Within r²SCAN, LiHSe (Ama2) is found to have a maximum eigenvalue of the hole effective-mass tensor of 1.77 mₑ, a splitting between the top two valence bands at the VBM of 0.69 eV, a smallest splitting between the lowest and next conduction bands near the conduction band minimum of 0.27 eV and a minimum VB1–VB2 splitting over states near the VBM of 0.59 eV. Within r2SCAN+rVV10, LaAlSi2 (P-3m1) is found to have an E_form of -0.57 eV per atom. SrPd2Al2 (I4/mmm) (wavelength: 633, thickness: 10) was studied in GGA-PBEsol, where its mean absorption cross section per unit volume of a small sphere in water at wavelengths from 400 to 700 nm equals 40.5 μm² per μm³, its mean absorption cross section per unit volume of a small sphere in water at wavelengths from 700 to 1350 nm equals 3.2 μm² per μm³ and its avg. imaginary dielectric constant from band-to-band transitions (800–2500 nm) equals 33.2. CsTi2Bi2N (P4/mmm) was studied in r2SCAN+rVV10, where its cell volume per atom equals 25.8 A^3/atom. Within GGA-PBE, Ti3Re3BeSi2 (P-62m) is found to have a cell volume per atom of 13.9 A^3/atom. Ra2BiNbO6 (R-3) was studied in r²SCAN, where its average electron effective mass equals 1.15 mₑ. Rb2LiLaF6 (Fm-3m) was studied in r²SCAN, where its electronic contribution to the dielectric constant equals 2.19, its minimum optical phonon frequency at q = 0 equals -29 cm-1 and its highest Γ-point phonon frequency including LO–TO splitting equals 474 cm-1. SrSn2Cl6 (P-62m) was studied in HSE, where its theoretical minimum direct band gap equals 3.43 eV. YSiB3O8 (P2_12_12_1) was studied in r²SCAN, where its ν of the strongest IR band within 770–1250 cm⁻¹ equals 938 cm-1, its fraction of the full-spectrum IR intensity in the strongest line between 770 and 1250 cm⁻¹ equals 9 %, its I_IR of the most intense line in the range 770–1250 cm⁻¹ equals 1159 km/mol per formula unit and its volume-normalized sum of IR mode intensities from 770 to 1250 cm⁻¹ equals 64.79 km/mol per Å³. CsPbBr3 (P63/mmc) was studied in r2SCAN+rVV10, where its volumetric mass density equals 4.96 g cm⁻³, its energy relative to competing phases equals 45 meV/atom and its atomization energy per atom equals 3.11 eV per atom. When CsPbBr3 (orthorhombic, Pnma) is measured, the density is 4.86 g/cm³. Within r2SCAN+rVV10, Ag2ZnCl4 (Pmn2_1) is found to have a total magnetic moment per atom of 0.00 μB/atom. RbAuC4 (R-3m) was studied in r2SCAN+rVV10, where its volumetric mass density equals 5.15 g cm⁻³, its energy relative to competing phases equals 3 meV/atom, its atomization energy per atom equals 6.02 eV per atom and its density of states at the Fermi level equals 0.17 per eV per atom. B2 TiRu (Pm-3m) was studied in r²SCAN, where its cell volume per atom equals 14.5 A^3/atom. As measured, it has a volume of 14.42 Å³/atom (diffraction). Within GGA-PBEsol, Mo3Si4 (I4/mmm) is found to have a theoretical bandgap of 0.00 eV. Within strained cells' stresses (r2SCAN), CuBe2BS4 (Pc) (temperature: 300, bands: hse06, carriers: holes, doping: 19) is found to have a longitudinal modulus used as AMSET input of 198 GPa. Within r²SCAN, GeAsSe (Pnna) is found to have an E_form of -0.21 eV per atom. KNa2Au3H9 (I4/mmm) was studied in r²SCAN, where its theoretical E_P at the smallest direct gap equals 4.93 eV. ZrCuBe (P63/mmc) was studied in r²SCAN, where its volumetric mass density equals 6.18 g cm⁻³, its energy relative to competing phases equals 98 meV/atom, its atomization energy per atom equals 4.59 eV per atom and its density of states at the Fermi level equals 0.83 per eV per atom. Na3H(OH)2 (Cm) was studied in r²SCAN (remark: without LO-TO splitting), where its top zone-centre optical mode equals 3736 cm-1. K2OsO2Cl4 (I4/mmm) was studied in HSE, where its theoretical bandgap equals 3.22 eV. NiRuSb2 (P21/m) was studied in r2SCAN+rVV10, where its volumetric mass density equals 9.46 g cm⁻³, its energy relative to competing phases equals 43 meV/atom, its atomization energy per atom equals 4.50 eV per atom and its density of states at the Fermi level equals 0.52 per eV per atom. K3(BH4)Cl2 (I-4m2) was studied in r2SCAN+rVV10, where its E_form equals -1.19 eV per atom. SrNiZnSi (Cmcm) was studied in r²SCAN, where its total magnetic moment per atom equals 0.00 μB/atom. PbHgO2 (Pnma) was studied in r2SCAN+rVV10, where its E_form equals -0.83 eV per atom. gold(III) phosphate (C2/c) was studied in r2SCAN+rVV10 with independent particles and HSE06's gap, at long wavelengths, where its independent-particle birefringence Δn in the long-wavelength limit equals 0.283 and its static refractive index in the independent-particle approximation equals 1.96. NiCr2S4 (C2/m) was studied in r2SCAN+rVV10, where its average electron effective mass equals 1.57 mₑ. Within r²SCAN, CaScO2 (I4_1/amd) is found to have a lowest of the three principal plasma energies of 4.45 eV, a total solar absorptance of a smooth, flat surface of 28 %, a negative of the ratio of the real to the imaginary part of the permittivity at 633 nm of 4.39, a R(633 nm) of 85 %, a daylight transmittance at a film thickness of 10 nm of 90 % and a difference in reflectivity between polarization directions at a wavelength of 633 nm of 9 points. LiPd2H (I4/mmm) was studied in phonons alone in PBEsol, at 300 K, where its electronic mean free path ℓ at room temperature equals 23.7 nm. Within r²SCAN, RbK(N3)2 (P4/nbm) is found to have a total magnetic moment per atom of 0.00 μB/atom. KInCl4 (I4_1/a) (gap: HSE06) was studied in the Bethe-Salpeter equation (on r2SCAN's bands, from HSE06's gap), where its first bright exciton energy (based on the HSE06 gap) equals 3.53 eV. Within r²SCAN, TiOsS (F-43m) is found to have a total magnetic moment per atom of 0.00 μB/atom. Li2HgSnSe4 (I-42m) was studied in HSE, where its theoretical bandgap equals 1.78 eV. In experiments on Li2HgSnSe4 (Pmn21), the band gap is 1.93 eV (single crystal).